CoCN2 in P63/mmc (-3% biaxial strain in the (0001) plane) was studied in optB86b-vdW, where its volume equals 8.4 Å³ per atom.
Within HSEsol, the lithium gold chloride Li2AuCl in Fm-3m is found to have a volume of 17.6 Å³ per atom.
1T-TiSe2 in P-3m1 was studied in r2SCAN+D3(BJ), where its volume equals 21.8 Å³ per atom. Experimentally, it has a volume of 21.80 Å³/atom (diffraction).
the rubidium lithium thallium antimonide RbLiTlSb in R3m was studied in PET-OMat-S (machine-learned potential), where its elastic constant C44 equals 6.14 GPa, its Poisson's ratio (Hill average) equals 0.264, its longitudinal speed of sound in a polycrystal equals 2.311 km/s, its transverse speed of sound in a polycrystal equals 1.309 km/s and its elastic Debye temperature equals 131.6 K.
Within rMS-RPBEl, Mo2RuNi in P4/mmm is found to have a volume of 13.7 Å³ per atom.
Nb5Cr in Cmmm was studied in WC, where its density of states within about 0.2 eV of the Fermi level equals 1.287 states/eV per atom.
LiIn2SbTe2 in I-4m2 (+1.5% biaxial strain in the (110) plane) was studied in PET-OMAD-S (machine-learned potential) (remark: without LO-TO splitting), where its highest zone-center phonon equals 314 cm⁻¹.
Within HISS+SOC, Pd3AgCu2 in P4/mmm is found to have a volume of 14.5 Å³ per atom.
Within r2SCAN+SOC, MnPd2Pt intermetallic in P4/mmm is found to have a density of states within about 0.2 eV of the Fermi level of 0.825 states/eV per atom, a largest spin moment on one atom of 4.097 μB and a largest orbital moment on one atom, in size of 0.016 μB.
Within WC, TiMoPtNi intermetallic in Pmmm (using the VMoPtNi cell parameters) is found to have a magnetic moment of 0.00 μB per atom.
Within r2SCAN+rVV10, Sn2Hg2STe2Se in Pm is found to have a formation energy of -0.22 eV per atom.
Within hybrid DFT (HSE06), Cs2NbO3F in I4mm is found to have a theoretical band gap of 2.89 eV.
Within MEAM (force field), C15 TiCo2 (shear strain of +3.6% between the [001] and [110] directions) (remark: without LO-TO splitting) is found to have a highest zone-center phonon of 397 cm⁻¹.
Within DSH, the magnesium zinc oxide Mg3Zn2O5 in C2/m ((010) biaxial strain, ε∥ = +1.5%, ε⊥ = 0) is found to have a theoretical smallest direct gap of 6.095 eV.
Within DFT (PBEsol), the cadmium tin telluride Cd3SnTe4 in I-42m is found to have a hole mass (harmonic mean over directions) of 0.586 m_e.
Within PBEsol+DMFT, MgTiZnGa intermetallic in Pmmm is found to have a largest lasting moment of a d shell in the paramagnet of 0.292 μB, a largest instantaneous moment of a d shell of 1.746 μB and a mass enhancement of the quasiparticles of 1.280.
Within PET-MAD-S 1.6 (machine-learned potential), Cd3Te2Se in Cmc21 is found to have a mean lattice thermal conductivity at 300 K of 3.169 W/(m K) and a mean lattice thermal conductivity at 300 K with a single isotope of each element of 3.195 W/(m K).
the strontium calcium sulfide SrCa2S3 in P-3m1 was studied in DFT (PBEsol), where its lowest optical phonon at the zone centre (negative if imaginary) equals 105.7 cm⁻¹, its mean electronic relative permittivity equals 5.108, its mean lattice thermal conductivity at 300 K equals 8.936 W/(m K), its lattice thermal conductivity across the c axis at 300 K equals 9.817 W/(m K), its lattice thermal conductivity along the c axis at 300 K equals 7.174 W/(m K) and its mean lattice thermal conductivity at 300 K with a single isotope of each element equals 9.192 W/(m K).
Within DFT (r2SCAN), CaPd2PAs in I4mm is found to have a volume of 17.8 Å³ per atom.
the aluminum indium arsenide Al5InAs6 in P-31m (uniaxial [1-100] strain of -1%) was studied in DFT (r2SCAN), where its density of states within about 0.4 eV of the Fermi level equals 0.273 states/eV per atom, its energy relative to the unstrained cell equals 0.596 meV/atom and its uniaxial stress, positive in tension equals -1.019 GPa.
magnesium hexafluorostannate in Fm-3m was studied in r2SCAN0, where its theoretical band gap equals 8.97 eV.
Within optB88-vdW, C54 titanium digermanide in Fddd is found to have a lowest optical phonon at the zone centre (negative if imaginary) of 64.62 cm⁻¹.
CaAlPO in P63mc was studied in DFT (r2SCAN), where its volume equals 17.5 Å³ per atom.
Within DFT (r2SCAN), Cs2SrCaAs2 in P-4m2 is found to have a mean electronic relative permittivity of 5.454 and a long-wavelength refractive index (mean over directions) of 2.335.